With diffusion Monte Carlo on cohesion (with LDA's fixed nodes), we obtain for Mg2OF2 (R-3m) a DMC cohesive energy of 4.95 eV atom⁻¹.

Calculations on antiperovskite Sr3PbO (Pm-3m) with r2SCAN+rVV10 yield a mass per unit volume of 5.94 g/cc, a formation energy ΔE_cp relative to the most competing phases of -56 meV/atom, an energy of cohesion of 4.06 eV atom⁻¹ and a Fermi-level density of states of 0.00 per eV per atom.

With r²SCAN, we obtain for Cu2Co2Pd12S7 (P-43m, #215) a calculated energy gap of 0.00 eV.

With r²SCAN, we obtain for La2Ge2VN5 (Cc, #9) (no spin) an atomic volume of 15.6 Å3/atom.

With r2SCAN+U, we obtain for Zn7FeGaO10 (R3m, #160) a maximum on-site magnetic moment of 3.73 Bohr magnetons, a saturation magnetic polarisation J_s of 0.00 T and an energy of the lowest non-ferromagnetic order relative to the ferromagnetic state of -261 meV per magnetic atom.

With G0W0 from HSE06, we obtain for Ag2Cu(SO4)F2 (Cm, #8) (start: HSE06) a bandgap from single-shot GW on top of HSE06 of 5.43 eV, a smallest direct QP gap between same-spin bands from one-shot GW on HSE06 of 5.43 eV, a spin splitting of the conduction band edge (HSE06+G0W0) of 0.21 eV and a splitting between majority- and minority-spin valence band edges in HSE06-based G0W0 of 0.00 eV.

With r²SCAN, we obtain for AuSn5Ge (P3m1, #156) a mass per unit volume of 6.89 g/cc, a formation energy ΔE_cp relative to the most competing phases of 38 meV/atom, an energy of cohesion of 3.37 eV atom⁻¹ and a Fermi-level density of states of 0.19 per eV per atom.

Calculations on SrGa2BiAs (C2/m) with HSE06 with spin-orbit coupling yield an E_g (HSE06+SOC) of 0.04 eV and an E_inv (HSE06, negative for inverted bands) of -0.67 eV.

With r2SCAN+rVV10, we obtain for CuMgNiCoSe4 (P3m1, #156) a magnetization M of 0.00 μ_B/atom.

With r2SCAN+rVV10, we obtain for the (10-10) surface of Hg3AsSe4Br (P63mc) a specific surface energy of 0.53 J m-2.

Calculations on Ag2Se (Cmcm) (no spin) with r²SCAN yield a mass per unit volume of 7.11 g/cc and an energy of cohesion of 2.87 eV atom⁻¹. When Ag2Se (P212121) is measured, the cohesive energy is 2.91 eV per atom (heats of formation). When Ag2Se (orthorhombic, P212121) is measured, the density is 8.2 g/cm³.

Calculations on V4N5 (I4/m) with r²SCAN yield a magnetization M of 0.00 μ_B/atom.

Calculations on nitronium nitrate (N2O5) (P63/mmc) (no spin) with r2SCAN+rVV10 yield an atomic volume of 11.3 Å3/atom. In the lab, N2O5 (P63/mmc) shows a volume of 11.89 Å³/atom (diffraction).

With r2SCAN+U, we obtain for Cu5V2O9 (P-6m2, #187) an energy gain of the lowest magnetic state found (collinear or noncollinear) over the trial's own order of 0.0 meV per magnetic atom, a stabilisation energy of non-collinear magnetic order at fixed crystal structure of 1.3 meV per magnetic atom, a noncollinear stabilization energy relative to the most stable collinear configuration of 0.0 meV per magnetic atom, an energy gain of noncoplanar order over the lowest coplanar or collinear state of 0.0 meV per magnetic atom, an energy gain of the most stable spin configuration, collinear or otherwise, over ferromagnetic alignment of 23 meV per magnetic atom and a net magnetization μ₀M with unconstrained spin directions of 0.00 T.

With r2SCAN+rVV10, we obtain for Nb4SiS8 (F-43m) a magnetization M of 0.00 μ_B/atom.

Calculations on NaY4Co5C5 (P42/m, #84) with r²SCAN yield a ΔE_f of -0.13 eV atom⁻¹.

Calculations on NiAlTaO6 (P-31c, #163) with r2SCAN+U yield a mass per unit volume of 7.05 g/cc and a formation energy ΔE_cp relative to the most competing phases of 97 meV/atom.

With r²SCAN, we obtain for BeAl2SiN4 (Pmn21, #31) a mass per unit volume of 3.25 g/cc, a formation energy ΔE_cp relative to the most competing phases of 25 meV/atom and an energy of cohesion of 5.84 eV atom⁻¹.

With r²SCAN, we obtain for Ti9In3O2 (C2/m, #12) a maximum on-site magnetic moment of 0.71 Bohr magnetons, a saturation magnetic polarisation J_s of 0.00 T and a magnitude of the spin polarisation P at the Fermi energy of 0.00 %.

Calculations on Ag5SbPON (P1, #1) with r2SCAN+rVV10 yield an atomic volume of 17.5 Å3/atom.

Calculations on VWNi2 (P-1, #2) with r²SCAN yield a ΔE_f of -0.12 eV atom⁻¹.

Calculations on WRuIr2Pt (Cm, #8) with r²SCAN yield a ΔE_f of -0.15 eV atom⁻¹.

Calculations on ScCoGe (P-62m, #189) with r²SCAN (remark: the magnetic order is undecided) yield a maximum on-site magnetic moment of 1.50 Bohr magnetons, a saturation magnetic polarisation J_s of 0.00 T, a magnitude of the spin polarisation P at the Fermi energy of 0.00 % and an energy of the lowest non-ferromagnetic order relative to the ferromagnetic state of -35 meV per magnetic atom.

Calculations on MgFeSb4O12 (Cmmm, #65) with r2SCAN+U yield a ΔE_f of -1.87 eV atom⁻¹.

Calculations on Pd2C (Pmmn) with r²SCAN (remark: the magnetic order is undecided) yield a magnetization M of 0.17 μ_B/atom.

Calculations on Fe2ScSbS5 (P21/m, #11) with HSE06+D3 yield a magnetization M of 0.00 μ_B/atom.

Calculations on ThMn3Al2 (P6/mmm, #191) with r²SCAN yield a maximum on-site magnetic moment of 3.57 Bohr magnetons, a saturation magnetic polarisation J_s of 0.00 T, a magnitude of the spin polarisation P at the Fermi energy of 0.00 % and an energy of the lowest non-ferromagnetic order relative to the ferromagnetic state of -100 meV per magnetic atom.

Calculations on ZrSnS4 (P21/m, #11) with r2SCAN+rVV10 yield an atomic volume of 25.1 Å3/atom.

With r2SCAN+rVV10, we obtain for YPtTiTe5 (P1, #1) (remark: the magnetic order is undecided) a maximum on-site magnetic moment of 0.52 Bohr magnetons, a saturation magnetic polarisation J_s of 0.01 T and a magnitude of the spin polarisation P at the Fermi energy of 38 %.

Calculations on AgAlTi2O6 (Immm, #71) with r²SCAN yield a magnetization M of 0.00 μ_B/atom.

Calculations on La3Fe4Sn13 (Pm-3n, #223) with r²SCAN yield an atomic volume of 23.6 Å3/atom.

Calculations on Cu2ZnNiO5 (P2/m, #10) with r2SCAN+U yield a calculated lowest direct bandgap of 0.35 eV.